Simulation summary

1. CsKLiAlH6 (No. 216): r2SCAN volume 13.5 Å³ per atom
2. CdInAsS (R3m): PET-MAD-S 1.6+D3(BJ) (machine-learned potential) volume 26.6 Å³ per atom
3. TaW3B4 (No. 8): MACE-MPA-0 (machine-learned potential) volume 10.7 Å³ per atom
4. BiPO4 (No. 63): PBEsol volume 13.3 Å³ per atom [expt.: BiPO4 (P21/m): volume = 13.44 Å³/atom (diffraction)]
5. Zr2MoO6 (No. 12): MACE-MPA-0+D3(BJ) (machine-learned potential) volume 11.7 Å³ per atom
6. InTe (No. 12): vdW-DF2 volume 41.6 Å³ per atom [expt.: InTe (Fm-3m): volume = 29.22 Å³/atom (diffraction)]
7. MoRu2 (No. 194): r2SCAN volume 14.2 Å³ per atom
8. Cu2HgSiTeS3 (No. 8): r2SCAN volume 21.3 Å³ per atom
9. In2Ga2AlAs5 (No. 119): PBEsol volume 24.8 Å³ per atom
10. CoPd (No. 166): MACE-MPA-0 (machine-learned potential) volume 13.4 Å³ per atom
11. SrCaY4O8 (No. 216): LDA volume 15.5 Å³ per atom
12. Hf3TiRh4Si4 (No. 6): PET-OMat-S (machine-learned potential) volume 15.6 Å³ per atom
13. Ti3Ir3Si2Ge (No. 174): PET-MAD-S 1.6 (machine-learned potential) volume 14.6 Å³ per atom
14. Ta8Co (I4/mmm): EAM (force field) volume 17.3 Å³ per atom
15. ScBi2SeS3Cl (No. 8): PET-OMat-S (machine-learned potential) (remark: doubtful: it relaxed to a cell whose proportions differ from the given one's by over 8%) volume 25.9 Å³ per atom
16. α-AgGaO2 (R-3m): PBEsol volume 11.9 Å³ per atom [expt.: AgGaO2 (Pna21): volume = 13.59 Å³/atom (293 K, diffraction)]
17. TaNbN (Cm): r2SCAN volume 13.4 Å³ per atom
18. Li3AlCu12 (No. 229): PBEsol volume 11.6 Å³ per atom
19. Fe5Si3 (Im-3m): PBEsol volume 10.3 Å³ per atom [expt.: Fe5Si3 (P63/mcm): volume = 11.58 Å³/atom (diffraction)]
20. Pd2NiSi4 (No. 12): MACE-MPA-0 (machine-learned potential) volume 14.9 Å³ per atom
21. Zr4SnC2Sb (No. 38): r2SCAN volume 18.1 Å³ per atom
22. BaSr2Lu4O9 (R32): PBEsol volume 15.4 Å³ per atom
23. In4Bi2SeS (No. 22): HSE06 volume 27.1 Å³ per atom
24. CsRbPdH4 (No. 119): r2SCAN volume 23.2 Å³ per atom
25. NbS2 (Cmcm): r²SCAN+D3(BJ) volume 19.1 Å³ per atom
26. Mg4TeS3O16 (P-43m): SevenNet-l3i5 (machine-learned potential) volume 21.8 Å³ per atom
27. Co4Pd8Ni3Pt (R3m): EAM (force field) volume 13.3 Å³ per atom
28. TbNi2P2 (No. 139): PBEsol volume 13.6 Å³ per atom [expt.: volume = 14.01 Å³/atom (diffraction)]
29. GaAlS3 (Cmc21): PET-OMat-S+D3(BJ) (machine-learned potential) volume 19.3 Å³ per atom
30. Mg2ZrIr3 (No. 65): r2SCAN volume 15.7 Å³ per atom
31. Ag3In (No. 59): PET-OMat-S (machine-learned potential) volume 19.0 Å³ per atom [expt.: Ag3In (Pm-3m): volume = 17.79 Å³/atom (diffraction)]
32. BaSr3Sn2Te6 (P1): HSE06 volume 37.6 Å³ per atom